Calculated properties

compound & space group & case & functional & remark & V/N [Å³ per atom] & experiment \\
\hline
Ta2O5 (ditantalum pentoxide) & #59 & - & rVV10 & doubtful & 14.2 & Ta2O5 (Pmmm): volume = 12.73 Å³/atom (diffraction) \\
MgZnP & #12 & - & r²SCAN0 & - & 18.4 & - \\
A15 V3Au & #223 & +0.8% biaxial strain in the (110) plane & GGA-PBEsol & - & 14.0 & unstrained V3Au (Pm-3m): volume = 15.57 Å³/atom (diffraction) \\
K2MgGeSe4 & #121 & +1.2% biaxial strain in the (110) plane & SevenNet-0 (machine-learned potential) & - & 28.8 & - \\
MgCuO2 & #67 & +3% uniaxial strain along [010] & HSE & - & 9.6 & - \\
ordered Hf0.5Zr1.5In & #164 & - & PET-OMat-S (machine-learned potential) & - & 22.3 & - \\
Hf2NbBi & #123 & - & HISS & - & 21.3 & - \\
Ba2IrCu & R3m & at 2 GPa & GGA-PBEsol & - & 30.7 & - \\
Ti4Si3Pd & #123 & - & r²SCAN & - & 14.5 & - \\
KMgCuSe2 & P2/c & at 6 GPa & r²SCAN & - & 21.9 & - \\
NbPt & #51 & +0.8% uniaxial strain along [001] & r²SCAN & - & 16.3 & - \\
LaSn2Sb & P4/mmm & - & GGA-PBEsol & - & 26.7 & - \\
NiSe2 (nickel diselenide) & #164 & +1.2% biaxial strain in the (0001) plane & r²SCAN+D3(BJ) & - & 18.1 & unstrained NiSe2 (Pa-3): volume = 17.67 Å³/atom (diffraction) \\
Sc4O4I3Br & #8 & - & DFT-LDA & - & 20.6 & - \\
AlB & #160 & - & GGA-PBEsol & - & 11.1 & - \\
ordered Mg0.5Hg0.5Te & #31 & at 4 GPa & r²SCAN & doubtful: two programs disagree under PBEsol & 31.8 & - \\
MgIr2ZnGa2 & #164 & - & BEEF-vdW & - & 15.1 & - \\
ω-Zr & P6/mmm & - & MS2 & - & 22.8 & Zr (Im-3m): volume = 23.72 Å³/atom (diffraction) \\
ordered AlP0.5As0.5 & #156 & at 1 GPa & GFN1-xTB (tight binding) & - & 21.1 & - \\
KAgGa2S4 & I-42m & - & HSE & - & 24.1 & - \\
B1 aluminium nitride & - & at 5 GPa & r²SCAN & - & 8.1 & AlN (P63mc) at ambient pressure: volume = 10.43 Å³/atom (diffraction) \\
NaLuBi2O6 & #146 & - & WC & - & 15.0 & - \\
In2Al3As3P2 & Imm2 & at 6 GPa & r²SCAN & - & 22.3 & - \\
Ca2AgCuS4 & #12 & - & HSE & - & 21.2 & - \\